CuAlCl$_4$ (space group P2/m), [100] axis strained uniaxially by +2.4% by PBE+D3(BJ) => m$_e$* 0.48 mₑ
ordered Nb$_{0.5}$Ta$_{0.5}$Si$_2$ (space group Pmma) by SevenNet-0 (machine-learned potential) (remark: without LO-TO splitting) => highest-frequency Γ mode without LO–TO splitting 348 cm-1
Be2Si (space group Fm-3m), +1% biaxial strain in the (001) plane, other dimensions held by GGA-PBEsol => N(E) within ~0.2 eV of E$_F$ 0.139 states/eV per atom, strain energy E$_s$ 1.229 meV/atom, average in-plane stress (σ$_{xx}$ + σ$_{yy}$)/2 (tensile > 0) 2.120 GPa
Zr$_4$In$_2$BO (space group P-3m1), 6 GPa by GGA-PBEsol => average volume per atom 17 Å³ per atom
rock-salt ZnO (space group Fm-3m), (001)-plane biaxial strain: -0.8% by WC => m$_e$* 0.19 mₑ [measured: unstrained ZnO (hexagonal (C6v), P63mc): electron mass = 0.28 m_e (single crystal)]
CdSSe$_4$ (space group Pmn2$_1$) by r2SCAN+D3(BJ) => average volume per atom 32 Å³ per atom
3C-SiC, [001] axis strained uniaxially by -0.5% by vdW-DF-cx => average volume per atom 11 Å³ per atom [measured: unstrained SiC (F-43m): volume = 10.35 Å³/atom (diffraction)]
Ga$_4$Te$_2$SeS, 2D sheet by SevenNet-0 (machine-learned potential) => formation energy -0.5 eV per atom